First-principles data

* Cs₂SiOSe₂ (C2/m): hybrid DFT (HSE06) theoretical minimum direct energy gap 3.87 eV, theoretical Eg^SOC 3.83 eV
* CeNiH₄ (P2₁/m): hybrid DFT (HSE06) theoretical minimum direct energy gap 0.86 eV
* NaLiCuH₃ (P2₁/m): hybrid DFT (HSE06) theoretical minimum direct energy gap 3.70 eV, theoretical Eg^SOC 3.19 eV
* Ti2CoIrSb2 (Pm): DFT (r2SCAN) theoretical minimum direct energy gap 1.11 eV, theoretical Eg^SOC 0.89 eV
* K2BaNpS4 (P2/m): hybrid DFT (HSE06) theoretical minimum direct energy gap 2.50 eV
* C9H11AlO2S (P-1): hybrid DFT (HSE06) theoretical minimum direct energy gap 4.94 eV, theoretical Eg^SOC 4.94 eV
* C₁₂H₁₇N₃O₇ (P1̄): hybrid DFT (HSE06) theoretical minimum direct energy gap 3.23 eV, theoretical Eg^SOC 3.21 eV
* ReH₇C₂O₅ (P1̄): hybrid DFT (HSE06) theoretical minimum direct energy gap 4.83 eV, theoretical Eg^SOC 4.72 eV, theoretical smallest same-k valence-to-conduction gap with SOC 4.78 eV
* Sr₂VS₄ (Pnn2): hybrid DFT (HSE06) theoretical minimum direct energy gap 1.77 eV
* Rb₅SbO₅ (C2/c): DFT (r2SCAN) theoretical minimum direct energy gap 2.49 eV, theoretical Eg^SOC 2.49 eV
* BaAgTaSe₄ (P2₁/m): hybrid DFT (HSE06) theoretical minimum direct energy gap 2.46 eV, theoretical Eg^SOC 2.35 eV, theoretical smallest same-k valence-to-conduction gap with SOC 2.41 eV
* EuGa₂Te₄ (Cccm): hybrid DFT (HSE06) theoretical minimum direct energy gap 0.82 eV [measured: EuGa2Te4 (Imma): band gap 1.1 eV (powder, 295 K, diffuse reflectance)]
* SrLaCuSe₃ (Pnma): hybrid DFT (HSE06) theoretical minimum direct energy gap 1.87 eV, theoretical Eg^SOC 1.83 eV
* KLi2MnBr6 (P-1): hybrid DFT (HSE06) theoretical minimum direct energy gap 1.32 eV
* CaZrO₃ (P4/mbm): hybrid DFT (HSE06) theoretical minimum direct energy gap 4.88 eV, theoretical Eg^SOC 4.83 eV
* K₂Cu₂NiF₆ (C2/m): hybrid DFT (HSE06) theoretical minimum direct energy gap 3.18 eV